{"formula": "In2SeS", "case": "sheet, +2.4% biaxial strain in its plane", "xc": "r2SCAN meta-GGA", "remark": "doubtful", "IP [eV]": 6.33}
{"formula": "GeSiN2O", "sg": "No. 8", "case": "uniaxial ε_[010] = +3%, ε_⊥ = 0", "xc": "DFT-LDA", "conduction-band effective mass [m_e]": 0.56}
{"formula": "ScTlSe2", "sg": "No. 166", "case": "under uniaxial strain of -3.6% in the [0001] direction", "xc": "GGA-PBEsol", "remark": "without LO-TO splitting", "top zone-centre optical mode [cm-1]": 259}
{"formula": "MgB2Ge2", "sg": "No. 58", "xc": "GGA-PBEsol", "formation energy per atom [eV per atom]": 0.30}
{"formula": "MnFeCo3Ni3", "sg": "No. 115", "case": "-3% equibiaxial strain in (001)", "xc": "MEAM (force field)", "average volume per atom [Å3/atom]": 11.0}
{"formula": "SnCdO2", "sg": "No. 99", "case": "under 4 GPa pressure", "xc": "revPBE+D3(BJ)", "theoretical min. direct gap [eV]": 1.016}
{"formula": "Na3AuI4", "sg": "R-3m", "xc": "GGA-PBE", "remark": "without LO-TO splitting", "top zone-centre optical mode [cm-1]": 167}
{"formula": "Pb3SnTe4", "sg": "P4/mmm", "case": "+2.4% biaxial strain in the (001) plane", "xc": "AM05", "conduction-band effective mass [m_e]": 0.13}
{"formula": "YSc2In2N5", "sg": "No. 44", "case": "(001) plane strained biaxially by +1.6%, remaining dimensions unchanged", "xc": "HSE06 hybrid DFT", "theoretical bandgap [eV]": 2.39}
{"formula": "Li3AgC2O6", "sg": "No. 12", "case": "under 12 GPa pressure", "xc": "HSE06@PBE", "theoretical bandgap [eV]": 4.17}
{"formula": "HfZr5N6", "sg": "No. 187", "xc": "rSCAN", "density of states within about 0.4 eV of the Fermi energy [states/eV per atom]": 0.260}
{"formula": "half-Heusler copper manganese antimonide", "measured": "bulk modulus = 58.2 GPa (powder, synchrotron XRD in a diamond anvil cell)", "xc": "r2SCAN meta-GGA", "remark": "not the ground state", "bulk elastic modulus [GPa]": 81}
{"formula": "Al2AsBi", "sg": "No. 156", "xc": "DFT-LDA", "remark": "without LO-TO splitting", "top zone-centre optical mode [cm-1]": 351}
{"formula": "MoCoNi2", "sg": "No. 216", "xc": "GGA-PBE", "average volume per atom [Å3/atom]": 12.0}
{"formula": "K2LiBiI6", "sg": "No. 225", "xc": "revPBE", "remark": "doubtful: it includes the strain energy of another functional's geometry", "formation energy per atom [eV per atom]": -1.11}
{"formula": "stannite copper zinc tin sulphide", "case": "+1.5% equibiaxial strain in (110)", "measured": "unstrained Cu2ZnSnS4 (I-4): volume = 20.02 Å³/atom (293 K, diffraction)", "xc": "PET-OMat-S (machine-learned potential)", "average volume per atom [Å3/atom]": 20.7}